| crystal | space group | case | experimental value | functional | result |
|---|---|---|---|---|---|
| pyrochlore bismuth tin oxide | Fd3̄m | - | Bi2Sn2O7 (phase not stated): optical gap 2.75 eV (Tauc plot, hydrothermal powder, UV-vis diffuse reflectance) | r2SCANh | calculated band gap E_g 3.81 eV |
| tetragonal Nb₅Se₄ | I4/m | (110) face | - | learned potential, on a structure that it relaxed and DFT didn't | hydrogen adsorption energy predicted by a machine-learning interatomic potential on a structure optimised by the potential rather than by DFT 0.18 eV |
| orthorhombic BaBiHg₂ | Pnma | - | - | DFT-r2SCAN | magnetic moment 0.00 Bohr magnetons per atom |
| SrCaW2O8 | I-4 | - | - | DFT-r2SCAN | magnetic moment 0.00 Bohr magnetons per atom |
| columbite calcium metaniobate | - | - | density 4.72 g/cm³ | DFT-r2SCAN | theoretical density 4.72 g/cm^3; decomposition energy (negative if stable) -34 meV/atom; cohesive energy (E_coh) 6.68 eV atom⁻¹ |
| orthorhombic O₅Ti₂Y | Pmmn | - | - | DFT-r2SCAN | formation energy -3.43 eV atom⁻¹ |
| monoclinic AlGaSnTe | Cc | - | - | r2SCAN+rVV10 | magnetic moment 0.00 Bohr magnetons per atom |
| X2-scandium monosilicate | - | - | - | PBE0 | magnetic moment 0.00 Bohr magnetons per atom |
| rhombohedral As₂NaSn₂ | R3̄m | - | volume 25.55 Å³/atom (diffraction) | optB86b-vdW | cell volume per atom 25.9 Å³/atom |
| monoclinic Ag₂GeS₂Se | Cc | - | - | DFT-HSE06 | calculated band gap E_g 1.34 eV |
| tetragonal cuprous aluminum tetrabromide | P4̄2c | - | optical gap 4.39 eV (powder, diffuse reflectance onset) | DFT-HSE06 | calculated band gap E_g 3.96 eV |
| ferroelectric lithium metatantalate | - | - | band gap 4.7 eV | DFT-HSE06 | calculated band gap E_g 5.38 eV |